Simulation summary

- monoclinic SnZn₃Se₃Te [Pm]: rVV10 calculated lowest direct bandgap 1.234 eV
- orthorhombic Ba₃HfZr₂O₉ [Cmm2], lattice parameters set to Ba₃HfTi₂O₉ values: GGA-PBEsol electron effective mass m* 0.45 m_e
- tetragonal ZrSnS₄ [P-4m2], at 1 GPa: LDA calculated band gap E_g 0.00 eV
- β-cobalt, ferromagnetic order: SCAN density of states within about 0.4 eV of the Fermi energy 0.630 states/eV per atom, spin polarization around the Fermi energy -58.86 %, maximum local spin moment 1.917 Bohr magnetons; vs expt.: Co (cubic close-packed (fcc), nanocrystalline, Fm-3m): ordered moment = 1.8 μB (film, 21.6 nm, for Co, 300 K, SQUID magnetometry)
- cubic ordered Ta₃Sn₀.₅Ge₀.₅ [Pm-3]: GGA-PBEsol lowest optical phonon frequency at Γ (imaginary shown as negative) -46.67 cm⁻¹
- trigonal InAl₂ [P-3m1]: GGA-PBEsol volume 19.6 Å3/atom
- monoclinic Pb₂SiN₂Cl₂ [C2/m], at 2 GPa: GGA-PBE calculated band gap E_g 2.46 eV
- cubic CoPd₃ [Pm-3m], at 4 GPa: GGA-PBEsol calculated band gap E_g 0.00 eV
- orthorhombic TiVO₄ [Cmmm]: BLYP density of states within about 0.2 eV of the Fermi energy 0.524 states/eV per atom, spin polarization around the Fermi energy 99.95 %, maximum local spin moment 0.974 Bohr magnetons
- orthorhombic ordered Ge₀.₅Sn₀.₅O [Imma]: GGA-PBE ρ 5.390 g/cm³, ⟨d_NN⟩ 2.131 angstrom, unit cell dimension a 5.274 angstrom, b 5.307 angstrom, cell length c 9.835 angstrom, Ge-site bond length averaged over the 4 nearest neighbours 2.088 angstrom
- cubic niobium nitride (NbN) [Fm-3m], at 1.5 GPa: PET-OMAD-S (machine-learned potential) (remark: without LO-TO splitting) top zone-centre optical mode 445 cm⁻¹
- orthorhombic lead(II) oxide (PbO) [Pmn2₁]: optB86b-vdW volume 18.8 Å3/atom; vs expt.: PbO (P4/nmm): volume = 19.64 Å³/atom (2 K, diffraction)
- trigonal ordered Mg₀.₅Zn₀.₅Se [P3m1], [11-20] axis strained uniaxially by +1.5%: PET-OMat-S+D3(BJ) (machine-learned potential) strain energy E_s 0.912 meV per atom, uniaxial tensile stress (negative in compression) 0.794 GPa
- cubic calcium titanate [Pm-3m]: HSE06 calculated lowest direct bandgap 3.754 eV; vs expt.: CaTiO3 (orthorhombic perovskite, Pnma): smallest direct gap = 3.5 eV (Gamma-Gamma, approximate)
- cubic RuSi₂ [Fm-3m]: rSCAN volume 15.0 Å3/atom
- W2Mo2Se7Te [Pm]: PBE+D3(BJ) volume 20.4 Å3/atom
- orthorhombic Ti₂NbGe₆ [C222]: LDA volume 15.4 Å3/atom
- tetragonal Hf₂Ge₂PI [P4mm]: GGA-PBE (remark: without LO-TO splitting) top zone-centre optical mode 227 cm⁻¹
- trigonal HfTiSi₂C₄ [P3m1], biaxially strained by -3% in the (0001) plane: LDA calculated lowest direct bandgap 0.892 eV
- orthorhombic WNbIrPt [Pmm2], lattice parameters set to WMoIrPt values: PW91 density of states within about 0.2 eV of the Fermi energy 0.675 states/eV per atom, avg. Fermi velocity v_F 4.518 10⁵ m/s
- monoclinic HfSi₅N₈ [Pm]: MACE-MPA-0 (machine-learned potential) G_VRH 75.00 GPa, VRH-averaged elastic modulus E 200.6 GPa, Poisson's ratio ν_H in the Hill approximation 0.337, aggregate compressional wave velocity V_P 8.291 km s⁻¹, isotropic aggregate V_S 4.110 km s⁻¹, elastic Debye temperature θ_D 608.2 K
- monoclinic K₂SnGeCl₆ [Pm]: AM05 volume 30.0 Å3/atom
- vacancy-ordered double perovskite cesium hexachlorotungstate(IV): GGA-PBEsol (remark: doubtful) volume 29.5 Å3/atom; vs expt.: volume = 29.87 Å³/atom (293 K, diffraction)
- ideal β-cristobalite silica: GGA-PBE unit cell dimension a 7.461 angstrom, ρ 1.921 g/cm³, ⟨d_NN⟩ 1.615 angstrom, minimum distance from Si to its nearest neighbors 1.615 angstrom, distance from silicon to the furthest atom in its first coordination sphere 1.615 angstrom; vs expt.: a = 7.12 Å (β-cristobalite, pseudocubic), density = 2.194 g/cm³ (β-cristobalite, X-ray density)
- orthorhombic ordered Si₀.₅Ge₀.₅ [Imm2]: GGA-PBE G_VRH 55.17 GPa, VRH-averaged elastic modulus E 132.7 GPa, Poisson's ratio ν_H in the Hill approximation 0.202, H_V (empirical estimate) 8.330 GPa, aggregate compressional wave velocity V_P 6.231 km s⁻¹
- molybdenum trichloride (MoCl₃), 2D sheet, +3.6% in-plane biaxial strain: GGA-PBEsol ⟨d_NN⟩ 2.392 angstrom, vertical distance between the top and bottom atoms 3.334 angstrom, minimum distance from Mo to its nearest neighbors 2.356 angstrom, distance from molybdenum to the furthest atom in its first coordination sphere 2.616 angstrom
- SnSe2, sheet, +6% biaxial strain in its plane: HSE06 calculated lowest direct bandgap 1.858 eV
- tetragonal ordered Fe₂As₀.₅P₀.₅ [P4mm], biaxially strained by +1.2% in the (001) plane: GGA-PBEsol out-of-plane strain ε_⊥ for the (001) orientation -0.891 %
- CrTaO4 [Cmmm]: RPBE net magnetic moment μ 0.50 Bohr magnetons per atom
- fluorite-type nickel disilicide, [110] axis strained uniaxially by -2%: r²SCAN density of states within about 0.2 eV of the Fermi energy 0.271 states/eV per atom, avg. Fermi velocity v_F 6.596 10⁵ m/s
- tetragonal silver indium selenide (AgInSe₂) [I4/mcm]: PET-OMAD-S (machine-learned potential) (remark: without LO-TO splitting) top zone-centre optical mode 239 cm⁻¹; vs expt.: AgInSe2 (I-42d): highest zone-centre phonon = 219 cm⁻¹ (single crystal, polarised far-infrared reflectivity at room temperature)
- monoclinic FePtGe₂ [P2₁], biaxially strained by -1.2% in the (001) plane: r²SCAN maximum local spin moment 2.367 Bohr magnetons